First-principles data

CaPd₂Au₄ (space group I4/mmm) was studied in r2SCAN, where its net spin moment equals 0.00 μB/atom.
Within PBEsol, Sr2Rh3Zn (space group R-3m) is found to have a net spin moment of 0.00 μB/atom.
Within r2SCAN, Ni₄PdPt₃ (space group P4mm) is found to have a net spin moment of 0.59 μB/atom.
Within r2SCAN+rVV10, In₅P₃Te₃ (space group Pmm2) is found to have a net spin moment of 0.00 μB/atom.
ZrTaC (space group C2/m) was studied in r2SCAN, where its net spin moment equals 0.00 μB/atom.
Within r2SCAN+rVV10, calcium metaantimonate (CaSb₂O₆) (space group P4₂/mnm) is found to have a net spin moment of 0.00 μB/atom.
Ti₆CN₂ (space group P4₂/mnm) was studied in r2SCAN, where its net spin moment equals 0.00 μB/atom.
Within r2SCAN+rVV10, Ca₅Ge₂N₆ (space group C2/c) is found to have a net spin moment of 0.00 μB/atom.
Al₃BN₄ (space group Cm) was studied in r2SCAN+rVV10, where its net spin moment equals 0.00 μB/atom.
Sr₁₆Co₇Nb₈SbO₄₈ (space group C2/m) was studied in r2SCAN+U, where its net spin moment equals 0.03 μB/atom.
As measured, Co3B (Pnma) has a saturation moment per atom of 0.84 μB (Fe3C type, bulk magnetic measurements). Co3B (space group Pnma) was studied in r2SCAN, where its net spin moment equals 1.06 μB/atom.
Within r2SCAN+rVV10, Eu₂HgTl (space group Fm3̄m) is found to have a net spin moment of 0.00 μB/atom.
Ba₂NbVO₆ (space group I4/mmm) was studied in r2SCAN, where its net spin moment equals 0.00 μB/atom.
Within r2SCAN, Ag₂Au₂Zn (space group C2/m) is found to have a net spin moment of 0.00 μB/atom.
Cu₂HgSiSe₃S (space group Cm) was studied in r2SCAN+rVV10, where its net spin moment equals 0.00 μB/atom.
When BaIrO3 (9-layer polytype, C2/m) is measured, the saturation moment per atom is 0.006 μB (5 K, magnetisation). Within r2SCAN, barium iridium trioxide (BaIrO₃) (space group C2/c) is found to have a net spin moment of 0.20 μB/atom.
Within HSE06, orthorhombic neodymium orthochromite (remark: 4f moments left out) is found to have a net spin moment of 0.00 μB/atom.
HfO2 (space group Pca21) was studied in r2SCAN+rVV10, where its net spin moment equals 0.00 μB/atom.
Bi₂FeGaO₆ (space group R3) was studied in r2SCAN, where its net spin moment equals 0.00 μB/atom.
defect chalcopyrite CdAl₂Te₄ (space group I4̄) was studied in r2SCAN+rVV10, where its net spin moment equals 0.00 μB/atom.
Ca₂₄Ru₅ReO₃₆ (space group P3̄) was studied in r2SCAN, where its net spin moment equals 0.05 μB/atom.
Within r2SCAN, TlIn5S7 (space group P21/m) is found to have a net spin moment of 0.00 μB/atom.
Ba₂VO₄ (space group P2₁/c) was studied in r2SCAN (remark: the magnetic order is undecided), where its net spin moment equals 0.14 μB/atom.
BaHoAgTe3 (space group Cmcm) was studied in r2SCAN (remark: 4f moments left out), where its net spin moment equals 0.00 μB/atom.
Within r2SCAN, Zr₅N₄ (space group I4/m) is found to have a net spin moment of 0.00 μB/atom.
ErHgIn₂ (space group P4/mmm) was studied in r2SCAN+rVV10 (remark: 4f moments left out), where its net spin moment equals 0.00 μB/atom.
LaRuGa2 (space group Cmcm) was studied in r2SCAN+rVV10, where its net spin moment equals 0.00 μB/atom.
Ba₃Au₄Ga₄ (space group Immm) was studied in r2SCAN, where its net spin moment equals 0.00 μB/atom.
DyAg₄Cd (space group F4̄3m) was studied in r2SCAN (remark: 4f moments left out), where its net spin moment equals 0.00 μB/atom.
rock-salt calcium monosulfide (space group Fm3̄m) was studied in r2SCAN+rVV10, where its net spin moment equals 0.00 μB/atom.
Within r2SCAN, Mn3Ni7 (space group C2/m) (remark: the magnetic order is undecided) is found to have a net spin moment of 1.56 μB/atom.
MnFe₁₄Ge (space group Cmmm) was studied in r2SCAN, where its net spin moment equals 2.46 μB/atom.